First-principles data

formula & symmetry & case & functional & remark & result & expt. \\
\hline
trigonal SnNi$_3$Au$_3$In$_3$ & P3m1 & - & SevenNet-l3i5 (machine-learned potential) & - & elastic stiffness constant C$_{11}$ 95.87 GPa; elastic stiffness constant C$_{12}$ 75.52 GPa; elastic stiffness constant C$_{13}$ 43.21 GPa; elastic stiffness constant C$_{33}$ 54.71 GPa; elastic stiffness constant C$_{44}$ -41.35 GPa & - \\
trigonal RuW$_3$C$_2$N$_2$ & P3m1 & - & PBEsol & - & V/N 10 Å³/atom & - \\
tetragonal CsAuO & I4/mmm & - & optB88-vdW & - & calculated direct band gap 1.436 eV & - \\
Zn6S5Te & R3 & - & WC & - & hole eff. mass (directional harmonic avg.) 0.446 m0 & - \\
trigonal Ga$_2$Al$_4$N$_3$As$_3$ & P3m1 & +0.8% uniaxial strain parallel to [1-100] & PBEsol & - & a 3.563 Å; unit-cell parameter c 17.82 Å; calculated density 4.383 g/cc; average nearest-neighbor distance ⟨d$_{NN}$⟩ 2.081 Å; minimum first-shell distance around As 2.327 Å; longest center-to-vertex distance in the As coordination polyhedron 2.467 Å & - \\
tetragonal Cu$_2$PbAs$_2$ & I-42d & - & PBEsol+D3 & - & calculated VBM–CBM gap 0.0 eV & - \\
Ta3NbCo8Ga4 & Pm-3m & spins alternating (111) planes & r2SCAN & doubtful: it includes the strain energy of another functional's geometry & total energy with respect to the ferromagnetically initialised solution 314.8 meV per Co atom & - \\
rhombohedral V$_2$WCr$_2$ & R-3m & - & r2SCAN+SOC & - & electronic DOS in a window of about ±0.2 eV centered on the Fermi energy 0.565 states/eV per atom & - \\
PdAuAl2 & P4/mmm & - & PET-MAD-S 1.6 (machine-learned potential) & - & V/N 15 Å³/atom & - \\
trigonal HfZrNbN$_3$ & P3m1 & lattice parameters set to HfTiNbN$_3$ values & r2SCAN-L & - & electronic DOS in a window of about ±0.2 eV centered on the Fermi energy 0.323 states/eV per atom & - \\
monoclinic SrTaH$_7$ & P2$_1$/m & at 3 GPa & PBEsol & - & hole eff. mass (directional harmonic avg.) 0.659 m0 & - \\
trigonal WMo$_4$Ni & P3m1 & - & PBEsol & - & a 2.722 Å; unit-cell parameter c 13.93 Å; calculated density 11.63 g/cc; average nearest-neighbor distance ⟨d$_{NN}$⟩ 2.678 Å & - \\
tetragonal K$_4$Sn$_4$As$_2$BiSb & I4mm & - & PET-MAD-S 1.6 (machine-learned potential) & - & lowest optical phonon frequency at Γ (imaginary shown as negative) -44.46 cm^-1 & - \\
tetragonal NbVRu$_4$Zn$_2$ & P4/mmm & +1% strain along [110], no Poisson relaxation & PBEsol & - & electronic DOS in a window of about ±0.2 eV centered on the Fermi energy 0.644 states/eV per atom; E$_{strained}$ − E$_{unstrained}$ 1.505 meV per atom; axial stress under uniaxial loading (tensile positive) 3.983 GPa & - \\
MgZn7S7Se & P3m1 & on the lattice of CdZn7S7Se & r2SCAN & - & median ħω of optical transitions 6.734 eV & - \\
orthorhombic Mg$_3$MnO$_4$ & Pmmm & (010) plane strained biaxially by -1.6% & PET-OMat-S (machine-learned potential) & - & E$_{strained}$ − E$_{unstrained}$ 4.577 meV per atom; avg. in-plane stress (+ = tension) -4.735 GPa & - \\
AgAu3Bi4O8 & R-3m & - & PBEsol & - & E$_f$ -0.7 eV per atom & - \\
MnGeN2 & P63/mmc & - & SevenNet-l3i5 (machine-learned potential) & - & E$_f$ 0.1 eV per atom & - \\
hexagonal Sc$_3$Rh$_2$Ag$_3$ & P-62m & - & r2SCAN & - & electronic DOS in a window of about ±0.2 eV centered on the Fermi energy 0.528 states/eV per atom & - \\
orthorhombic Ag$_2$CdSiSe$_2$Te$_2$ & Fmm2 & ε$_{biax}$ = +2% in the (001) plane, all other strains zero & PBEsol & - & electronic DOS in a window of about ±0.2 eV centered on the Fermi energy 0.055 states/eV per atom; E$_{strained}$ − E$_{unstrained}$ 7.030 meV per atom; avg. in-plane stress (+ = tension) 2.013 GPa & - \\
tetragonal UFeAs$_2$ & P4/nmm & +2% uniaxial strain parallel to [100] & LDA & - & total magnetic moment per atom 0.0 μB per atom & - \\
PdGaF6 & P-1 & - & r2SCAN & - & V/N 12 Å³/atom & - \\
tetragonal barium squarate & I4$_1$/amd & - & r2SCAN & - & V/N 17 Å³/atom & BaC4O4 (I4/mcm): volume 13.94 Å³/atom (diffraction) \\
monoclinic ZrTaV$_4$ & Cm & - & PBEsol & - & electronic DOS in a window of about ±0.4 eV centered on the Fermi energy 1.470 states/eV per atom & - \\